Benchmark for TlVF6 (R-3)

### Lattice constant a
| source | value | notes |
|---|---|---|
| PBEsol | 5.576 Å | calculated |
| lab | 7.53 Å | powder XRD |